DFT results

Calculations on intermetallic Fe3Mn [No. 221] with LAK (remark: doubtful) yield a volume per atom of 10.5 Å^3/atom.

Calculations on Pb3CdS4 (lead cadmium sulfide) [No. 166] with LDA yield a volume per atom of 23.2 Å^3/atom.

With r²SCAN, we obtain for TiMo [Pm-3m] a volume per atom of 15.7 Å^3/atom.

With PET-OMAD-S+D3(BJ) (machine-learned potential), we obtain for Ru4GeSi3 [R3] a volume per atom of 12.8 Å^3/atom.

In experiments on AlAs (F-43m) at ambient pressure, the volume is 22.67 Å³/atom (diffraction). With PBEsol, we obtain for zinc-blende AlAs (at 1 GPa) a volume per atom of 22.6 Å^3/atom.

With rigid-ion Morse (force field), we obtain for TiSiO4 [C2] (+1.5% biaxial strain in the (001) plane) a volume per atom of 20.4 Å^3/atom.

Calculations on Hf2TiVO8 (hafnium titanium vanadium oxide) [No. 12] (-1.6% biaxial strain in the (001) plane) with PET-OMat-S (machine-learned potential) yield a volume per atom of 11.5 Å^3/atom.

With PBE, we obtain for KLaSn2O6 (potassium lanthanum tin oxide) [No. 123] (-1% biaxial strain in the (110) plane) a volume per atom of 13.6 Å^3/atom.

Experimentally, InP (F-43m) has a volume of 25.27 Å³/atom (diffraction). Calculations on InP (indium phosphide) [No. 166] with GFN1-xTB (tight binding) yield a volume per atom of 27.7 Å^3/atom.

In the lab, AlN (P63mc) shows a volume of 10.43 Å³/atom (diffraction). Calculations on rock-salt AlN with CHGNet 0.3.0 (machine-learned potential) yield a volume per atom of 8.4 Å^3/atom.

Calculations on intermetallic FeCoNi [No. 156] (-1.5% uniaxial strain along [0001]) with SevenNet-l3i5 (machine-learned potential) yield a volume per atom of 10.9 Å^3/atom.

Calculations on Ta2NbN3 (tantalum niobium nitride) [No. 44] (-1.2% biaxial strain in the (001) plane) with PBEsol yield a volume per atom of 11.1 Å^3/atom.

In experiments on NiAl (Pm-3m), the volume is 11.96 Å³/atom (diffraction). With LAK, we obtain for B2 NiAl a volume per atom of 12.1 Å^3/atom.

With PET-OMat-S (machine-learned potential), we obtain for ordered Ge2.5Si0.5N4 [No. 216] a volume per atom of 9.9 Å^3/atom.

Calculations on CuAu-ordered Ga2AsSb [P-4m2] (-2.4% biaxial strain in the (001) plane) with LDA yield a volume per atom of 24.2 Å^3/atom.

With PBE+D3, we obtain for ordered Cd0.5Zn0.5S0.5Se0.5 [No. 25] (+2.25% biaxial strain in the (100) plane) a volume per atom of 24.3 Å^3/atom.